Calculated properties

1. LiNiIn$_2$(111) (Fm-3m, no. 225), spin-restricted: r2SCAN+rVV10 surface energy σ 1.05 J/m^2
2. AgMg$_3$Pd(PO$_4$)$_3$ (C2/c, no. 15): r2SCAN+rVV10 volume per atom 11.1 Å³ per atom
3. NiGaGe (R-3m): r2SCAN magnetization M 0.00 μB/atom
4. Rb$_4$Hf$_5$O$_{12}$ (P-3, no. 147): r2SCAN+rVV10 E$_f$ -3.22 eV per atom
5. NaMg$_2$InTe$_4$ (Pmn2$_1$, no. 31): HSE06 theoretical band gap E$_g$ 2.69 eV
6. K2Cd3Te4 (Pm): r2SCAN+rVV10 volume per atom 34.7 Å³ per atom
7. Tl$_2$Mg$_{12}$Cd$_4$InAlSe$_{18}$ (Pm, no. 6): DD-r2SCANH with spin-orbit coupling E$_g$^dir − E$_g$ (DD-r2SCANH) 0.07 eV
8. titania (I4/m, no. 87): r2SCAN modulus of rigidity 60 GPa, elastic modulus 157 GPa; vs experiment: TiO2 (tetragonal): shear modulus 113 GPa (293 K, polycrystal average from single-crystal data), Young's modulus 280 GPa
9. Ti9W2O24 (P21): r2SCAN+U E$_f$ -3.03 eV per atom
10. TaNb$_2$Re$_3$ (Pm, no. 6): r2SCAN crystallographic density D$_x$ 15.56 g/cc, energy above the convex hull of competing phases 188 meV atom⁻¹, cohesion energy 7.46 eV per atom, density of states at the Fermi energy 0.61 per eV per atom
11. Sn2SiS4 (I-42d): r2SCAN+rVV10 E$_f$ -0.51 eV per atom
12. Lu$_{14}$ZrTe$_{18}$ (P1, no. 1): r2SCAN+rVV10 crystallographic density D$_x$ 8.47 g/cc, cohesion energy 4.91 eV per atom, density of states at the Fermi energy 0.364 per eV per atom
13. RhPdCu$_2$ZnAl$_3$ (P4mm, no. 99): HSE06 theoretical band gap E$_g$ 0.00 eV
14. BeAl$_2$C$_2$(10-10) (P6$_3$/mmc, no. 194): r2SCAN ionization potential 4.02 eV
15. LaCoGa(001) (C2/m, no. 12): r2SCAN surface energy σ 0.76 J/m^2
16. TiAgAl (P2/m): r2SCAN largest site-resolved magnetic moment 0.76 Bohr magnetons, magnetisation μ$_{0M}$ 0.00 T, magnitude of the spin polarisation of the Fermi-level density of states 0.00 %, energy of the lowest non-ferromagnetic order relative to the ferromagnetic state -18 meV per magnetic atom
17. Pd$_2$Cd$_3$ (C2/m, no. 12): r2SCAN+rVV10 magnetization M 0.00 μB/atom
18. FeCo$_2$Al$_4$ (I4/mmm, no. 139): r2SCAN, from the Fermi surface average Drude plasma frequency 3.07 eV
19. Cu6TaO8Cl (Fm-3m): r2SCAN+U+rVV10 largest site-resolved magnetic moment 0.66 Bohr magnetons, magnetisation μ$_{0M}$ 0.00 T, energy of the lowest non-ferromagnetic order relative to the ferromagnetic state -34 meV per magnetic atom
20. In$_3$AlO$_6$ (R-3, no. 148), gap: HSE06, wavelength: 589, thickness: 500: r2SCAN with independent particles and HSE06's gap polarization anisotropy of the absorption onset 0.10 eV, linear absorption coefficient at a wavelength of 589 nm 0.00 per μm, theoretical maximum solar cell efficiency for a film 500 nm thick 0.3 %, electronic contribution to the relative permittivity at the independent-particle level 3.71, Abbe number (ν$_d$) 29.8
21. MgCoCrO4 (Imma): HSE06 theoretical band gap E$_g$ 3.48 eV
22. LiB$_6$C (Cmce, no. 64): r2SCAN volume per atom 6.9 Å³ per atom
23. tungsten carbide (Fm-3m, no. 225): r2SCAN volume per atom 10.4 Å³ per atom; vs experiment: WC (P-6m2): volume 10.32 Å³/atom (diffraction)
24. Ag$_2$BeSiO$_4$ (I-42d, no. 122): r2SCAN magnetization M 0.00 μB/atom